Simulation summary

a (10-10)-oriented 2H delafossite copper aluminum dioxide surface (4.9 Å film) was studied in HSE, where its calculated VBM–CBM gap equals 2.78 eV.

AgIn (space group P21/m) was studied in r²SCAN, where its calculated VBM–CBM gap equals 0.00 eV.

a (110)-oriented TiNbMoAl surface (space group P4mm) (4.6 Å film) was studied in HSE, where its calculated VBM–CBM gap equals 0.00 eV.

a (11-20)-oriented Na4AgI5 surface (space group R-3m) (6.7 Å film) was studied in HSE12, where its calculated VBM–CBM gap equals 3.62 eV.

Within HSE, dirhodium trioxide(II) is found to have a calculated VBM–CBM gap of 2.54 eV. Measurements on Rh2O3 (Rh2O3-I, corundum, R-3c) find an optical gap of 1.22 eV (indirect, weak transition near 830 nm, reflectance).

The (100) surface of Li3NbO4 (space group I4/mmm) (10.2 Å film) was studied in HISS+SOC, where its calculated VBM–CBM gap equals 3.74 eV.

Within HSE, a (110)-oriented film of CdO (cadmium monoxide) (about 11 Å thick, with Zn for the outermost Cd) is found to have a calculated VBM–CBM gap of 1.69 eV.

a (010)-oriented La6P5S surface (space group C2/m) (12.6 Å film) was studied in HSE, where its calculated VBM–CBM gap equals 0.00 eV.

Within HSE, a (110)-oriented film of Ca2Pd3 (about 9 Å thick, with La for the outermost Ca) is found to have a calculated VBM–CBM gap of 0.00 eV.

KSmF4 (space group Pnma) was studied in r²SCAN, where its calculated VBM–CBM gap equals 1.10 eV.

Within OFR2, ZrV2Ga4 (space group I4/mmm) is found to have a calculated VBM–CBM gap of 0.00 eV.

Rh2NiPtGe2 (space group P-4m2) was studied in vdW-DF2, where its calculated VBM–CBM gap equals 0.00 eV.

Within HISS+SOC, a (11-20)-oriented KIrS2 surface (space group R3m) (9.2 Å film) is found to have a calculated VBM–CBM gap of 1.69 eV.

Within TPSS, the (11-20) surface of Al2BP2As (space group P3m1) (7.4 Å film) is found to have a calculated VBM–CBM gap of 1.00 eV.

Within r²SCAN, ScNi2Pt2Au (space group Imm2) is found to have a calculated VBM–CBM gap of 0.00 eV.

BaSr2Bi2 (space group P-3m1) was studied in HSE, where its calculated VBM–CBM gap equals 0.90 eV.

Within GGA-PBEsol, a (10-10)-oriented Ga3As2Sb surface (space group P31m) (18.5 Å film) is found to have a calculated VBM–CBM gap of 0.45 eV.

a (11-20)-oriented ULa2O6 surface (space group P-3m1) (3.9 Å film) was studied in BLYP, where its calculated VBM–CBM gap equals 1.86 eV.

Within HSEsol, a free-standing 2D crystal of CaI2 (calcium diiodide) (space group R-3m) (1 layer) is found to have a calculated VBM–CBM gap of 4.97 eV. In the lab, bulk CaI2 (P-3m1) shows a band gap of 6.0 eV.

The (100) surface of MgGaAs (space group C2) (14.8 Å film) was studied in HSE, where its calculated VBM–CBM gap equals 0.48 eV.

Within optPBE-vdW, the (10-10) surface of SrTe (strontium monotelluride) (space group P63/mmc) (11.9 Å film) is found to have a calculated VBM–CBM gap of 1.86 eV. In the lab, bulk SrTe (Fm-3m) shows a smallest direct gap of 3.6 eV (optical spectroscopy).

HgPo (mercury polonide) (space group Fm-3m) was studied in HSE, where its calculated VBM–CBM gap equals 0.00 eV.

Within GGA-PBEsol, a (111)-oriented Ca2Rh6B surface (space group Fm-3m) (18.7 Å film) is found to have a calculated VBM–CBM gap of 0.00 eV.

Within HISS, Mn4GaGe (space group Cmcm) is found to have a calculated VBM–CBM gap of 0.00 eV.

Within HSE, Au4Ag (space group C2/m) is found to have a calculated VBM–CBM gap of 0.00 eV.

The (100) surface of PrTeCl (space group P4/nmm) (4.4 Å film) was studied in r²SCAN, where its calculated VBM–CBM gap equals 0.82 eV.

Ti6Ru4CuRh (space group I4/mmm) was studied in vdW-DF-C09, where its calculated VBM–CBM gap equals 0.00 eV.

The (100) surface of Na5GaGe2 (space group P21/m) (11.1 Å film) was studied in HSE (remark: doubtful: the gap is so narrow that the bands may be crossed or inverted), where its calculated VBM–CBM gap equals 0.12 eV.

Within TASK, alpha-titanium (space group P63/mmc) is found to have a calculated VBM–CBM gap of 0.00 eV. As measured, it has a band gap of 0 eV (a metal, no gap).

Within HSE, RuNi4Al5 (space group P4/m) is found to have a calculated VBM–CBM gap of 0.00 eV.

V3W3N4 (space group P4mm) was studied in HSE, where its calculated VBM–CBM gap equals 0.00 eV.

ordered Sr0.5Ca0.5B2C2 (space group I422) was studied in DFT-LDA, where its calculated VBM–CBM gap equals 0.37 eV.